First-principles data

formula, space group, system, method, remark, result, experimental value
Na2Mg2AsBi, P4mm, -, PBEsol, -, enthalpy of formation -0.5 eV per atom, -
Ba4PoTe3, Pm-3m, "+2.4% biaxial strain in the (001) plane, other dimensions held", HSE06, -, theoretical bandgap 2.3 eV, -
tungsten trioxide, P4/nmm, -3.6% biaxial strain in the (100) plane, HSE06, -, unit cell dimension c 3.836 angstrom, "unstrained WO3 (α (tetragonal), P4/nmm): a = 5.25, c = 3.915 Å (phase stable 720 to 900 C)"
ordered CdGeAs0.5P1.5, C2, -2% uniaxial strain along [100], PET-OMat-S (machine-learned potential), -, lowest ω_opt(Γ) (< 0 if imaginary) 56.46 cm-1, -
Y3InO, Pm-3m, on the lattice of Y3AlO, HISS, -, theoretical bandgap 0.0 eV, -
SnGeSi6, Pmm2, +1.5% shear strain between [010] and [001], GFN1-xTB (tight binding), -, E_strain 0.708 meV atom⁻¹; shear stress 0.654 GPa, -
AgHg2GaSe4, I-42m, -, PET-OMat-S+D3(BJ) (machine-learned potential), -, elastic tensor component C44 20.83 GPa; Poisson's ratio from the Hill-averaged bulk and shear moduli 0.376; longitudinal wave speed c_L in a polycrystal 3.210 km s⁻¹; polycrystalline transverse sound velocity 1.433 km s⁻¹; Debye temperature from elastic wave velocities 160.3 K, -
AgAuCuSbS4, P222, -, r2SCAN, -, volume 28 Å³ per atom, -
SnB2TiS6, R-3, -0.5% biaxial strain in the (0001) plane, HSE06, -, strain component in the direction normal to (0001) 0.655 %, -
CuNbO3, C2/m, "+2.4% biaxial strain in the (001) plane, other dimensions held", r2SCAN+D3(BJ), doubtful, one-third of the trace of the high-frequency dielectric tensor 5.702; long-wavelength index of refraction (isotropic average) 2.388, -
tungsten monosulfide, I41md, -, SCAN+rVV10, -, theoretical bandgap 0.0 eV, -
Sr3Ti2SnO9, P-3m1, "-3.6% uniaxial strain along [11-20], other dimensions held", r2SCAN, -, total (electronic + ionic) dielectric constant 63, -
Ba4Ge3O10, I4/mmm, -0.75% uniaxial strain along [110], HSE06, without LO-TO splitting, highest-frequency Γ mode without LO–TO splitting 616 cm-1, -
ZrWSSe3, P3m1, -, rVV10, -, elastic tensor component C33 51.76 GPa; elastic tensor component C44 7.41 GPa; Poisson's ratio from the Hill-averaged bulk and shear moduli 0.305, -
ordered TiPtGe0.5Si0.5, R3m, -, PBEsol, -, lowest ω_opt(Γ) (< 0 if imaginary) 90.23 cm-1, -
scheelite-type barium molybdate, -, -, HSE06, -, theoretical bandgap 5.6 eV, "optical gap = 4.5 eV (scheelite, powder, ball-milled 5 h at 500 rpm, crystallite size 24 nm, UV-Vis absorption)"
Li2Be2PSb, P4mm, on the lattice of Li2Be2PAs, r2SCAN, -, average nearest-neighbour interatomic distance 2.359 angstrom; mean bond length between the Sb site and its 4 nearest neighbours 2.429 angstrom, -
YScIn2N4, R-3m, -, MACE-MPA-0 (machine-learned potential), without LO-TO splitting, highest-frequency Γ mode without LO–TO splitting 491 cm-1, -
sudovikovite (platinum diselenide), -, "+1.5% uniaxial strain along [11-20], other dimensions held", LDA, doubtful: it relaxed to a cell whose proportions differ from the given one's by over 8%, theoretical bandgap 0.0 eV, "PtSe2 (1T, P-3m1): band gap = 0.62 eV (film, bilayer, scanning tunneling spectroscopy)"
hexagonal WSi2, P6222, -, MACE-MPA-0 (machine-learned potential), -, volume 13 Å³ per atom, WSi2 (I4/mmm): volume = 13.48 Å³/atom (diffraction)
LaTaN2O, Ima2, -, PBEsol, -, enthalpy of formation -2.0 eV per atom, -
Ba2Sn3O8, C2/m, -1.5% biaxial strain in the (001) plane, HSE06, -, lowest ω_opt(Γ) (< 0 if imaginary) 94.94 cm-1, -
ordered Ga0.6Al0.4P0.4Sb0.6, R3m, -, MACE-MPA-0 (machine-learned potential), -, elastic tensor component C44 25.66 GPa; Poisson's ratio from the Hill-averaged bulk and shear moduli 0.299; estimated Vickers hardness (empirical correlation) 4.334 GPa; longitudinal wave speed c_L in a polycrystal 4.739 km s⁻¹; polycrystalline transverse sound velocity 2.537 km s⁻¹; Debye temperature from elastic wave velocities 285.8 K, -
RbKBaSnI6, R3, -, r2SCAN, -, volumetric mass density 3.769 g cm⁻³; average nearest-neighbour interatomic distance 3.299 angstrom; lattice parameter a 8.832 angstrom; unit cell dimension c 22.35 angstrom; average nearest-neighbor distance around K (CN = 6) 3.594 angstrom; average nearest-neighbor distance around Rb (CN = 6) 3.707 angstrom, -